C4H22Cl3O10Pr (P-1): theory against experiment

Volume
- calculated, r2SCAN+rVV10: 9.33 Å³/atom
- expt.: 9.70 Å³/atom (293 K, diffraction)